PBEsol predicts that Ag2CeN2 (#164) (biaxial ε_∥ = +2.4%, (0001) plane) has a volume of 14.8 Å³/atom.
MACE-MPA-0 (machine-learned potential) predicts that Sr2RhCdN (#123) has a volume of 23.8 Å³/atom.
r2SCAN+D3(BJ) gives C4H8N10O8 (#2) (at a pressure of 3 GPa) a volume of 8.5 Å³/atom. As measured, C4H8N10O8 (P-1) at ambient pressure has a volume of 9.79 Å³/atom (296 K, diffraction).
PET-OMat-S (machine-learned potential) predicts that barium titanium selenide (BaTiSe3) (#156) has a volume of 27.8 Å³/atom.
r2SCAN gives chalcopyrite zinc tin phosphide (#122) a volume of 22.6 Å³/atom.
PBEsol predicts that LiAgInTaTe4 (#16) has a volume of 31.9 Å³/atom.
MACE-MPA-0 (machine-learned potential) predicts that PtCu5Al6 (#65) (remark: doubtful: it relaxed to a cell whose proportions differ from the given one's by over 8%) has a volume of 13.5 Å³/atom.
r2SCAN+SOC predicts that LaNiO3 (#167) (+2.4% uniaxial deformation along [1-100]) has a volume of 11.2 Å³/atom. As measured, unstrained LaNiO3 (R-3c) has a volume of 11.30 Å³/atom (diffraction).
r2SCAN gives SnPtS2Te2 (#44) (+1% uniaxial deformation along [010]) a volume of 26.8 Å³/atom.
r2SCAN+D3(BJ) gives C12H11Cl3CoN6 (P-1) (at 1 GPa) a volume of 11.0 Å³/atom. In the lab, C12H11Cl3CoN6 (P-1) at ambient pressure shows a volume of 11.87 Å³/atom (100 K, diffraction).
PET-MAD-S 1.6 (machine-learned potential) predicts that α-chromium metal has a volume of 11.4 Å³/atom. Experimentally, it has a volume of 11.99 Å³/atom (diffraction).
LAK gives SrRu2S6 (#162) a volume of 19.9 Å³/atom.